First-principles data

| Crystal | Space group | System | Method | Remark | Result | expt. |
|---|---|---|---|---|---|---|
| Mg2ZnO3 | P-3m1, #164 | - | PBEsol | - | cell parameter a 2.999 Å; c lattice constant 7.311 Å; crystallographic density Dx 4.725 g/cc; average distance from each atom to its closest neighbor 2.109 Å; smallest interatomic separation 2.100 Å | - |
| ordered AlAs0.5P0.5 | P-4m2, #115 | neutral Al-on-As antisite defect (Al_As), supercell of 32 atoms | PBEsol | - | mean outward NN displacement Δr around the defect 0.094 Å; largest atomic shift in the host crystal 0.178 Å | - |
| cubic InN | - | (110) surface, 5.4 Å slab | PBE+rVV10L | doubtful: it includes the strain energy of another functional's geometry | surface energy 1.53 J/m² | - |
| CsCNS | Pnma, #62 | - | PBE | - | atomic volume 28.8 Å3/atom | volume = 26.31 Å³/atom (diffraction) |